Compound & Symmetry & Case & measured & Theory & Remark & Result \\
\hline
SnSi3O8 & C2 & - & - & PBE+D3 & - & volume 14.8 Å³ per atom \\
Ba2ZrSnO6 & P4/mmm & - & - & MACE-MPA-0 (machine-learned potential) & without LO-TO splitting & highest zone-center phonon 687 cm⁻¹ \\
Ga$_{4}$SeS$_{3}$ & - & freestanding sheet, +1.6% in-plane uniaxial strain perpendicular to the shortest lattice vector & - & HSE06@PBE & - & computed smallest direct gap 3.071 eV \\
Ta3NbS8 & - & sheet, +1% biaxial strain in its plane & - & GGA-PBEsol & - & density of states within about 0.2 eV of the Fermi level 0.714 states/eV per atom; energy relative to the unstrained cell 2.803 meV/atom; mean in-plane stress, positive in tension 1.515 N/m \\
silicon-XII & - & -0.5% biaxial strain parallel to (0001) & unstrained Si (diamond cubic, Fd-3m): highest zone-centre phonon 520 cm⁻¹ (single crystal, micro-Raman) & SevenNet-0 (machine-learned potential) & without LO-TO splitting & highest zone-center phonon 339 cm⁻¹ \\
Co2ErBP & Cmcm & - & - & GGA-PBE & - & formation energy -0.71 eV per atom \\
Mn2CoNiAs2 & R3m & at 6 GPa & - & SevenNet-0 (machine-learned potential) & - & volume 13.5 Å³ per atom \\
CaBe$_{2}$As$_{2}$ (calcium beryllium arsenide) & P-3m1 & uniaxial strain ∥ [0001]: +2%, transverse dimensions constant & - & GGA-PBEsol & without LO-TO splitting & highest zone-center phonon 455 cm⁻¹ \\
IGZO (InGaZnO$_{4}$) & R3m & strained +1.12% in shear between [0001] and [1-100] & unstrained InGaZnO4 (R-3m): band gap 3.27 eV (powder, optical gap) & GGA-PBEsol & - & computed band gap 1.15 eV \\
L11 PtCu & R-3m & external pressure of 12 GPa & - & DFT-LDA & - & resistivity times mean free path, ρλ (in the basal plane) 6.365 10⁻¹⁶ Ω m²; resistivity times mean free path, ρλ (along c) 13.69 10⁻¹⁶ Ω m² \\
GaAl$_{4}$As$_{5}$ (gallium aluminum arsenide) & Imm2 & uniaxially strained by -0.5% along [001] & - & HSE06@PBE & - & computed smallest direct gap 2.102 eV \\
Ni$_{4}$AgCuSn$_{2}$ intermetallic & R3m & - & - & r²SCAN & doubtful: it includes the strain energy of another functional's geometry & formation energy 0.06 eV per atom \\
YScInN$_{3}$ (yttrium scandium indium nitride) & C2/m & external pressure of 12 GPa & - & WC & - & hole mass (harmonic mean over directions) 0.564 m_e \\
MnP-type nickel monosilicide & Pnma & external pressure of 2 GPa & NiSi (Pnma) at ambient pressure: volume 12.10 Å³/atom (diffraction) & PET-OMAD-S (machine-learned potential) & - & volume 11.7 Å³ per atom \\
HfSnSe$_{2}$Te$_{2}$ & - & freestanding sheet & - & GGA-PBE & - & work function 5.49 eV \\
CdHgZnS$_{3}$ (cadmium mercury zinc sulfide) & P3m1 & - & - & Stillinger-Weber (force field) & - & elastic constant C44 27.24 GPa; Poisson's ratio (Hill average) 0.314; longitudinal speed of sound in a polycrystal 4.605 km/s; transverse speed of sound in a polycrystal 2.399 km/s; elastic Debye temperature 280.6 K \\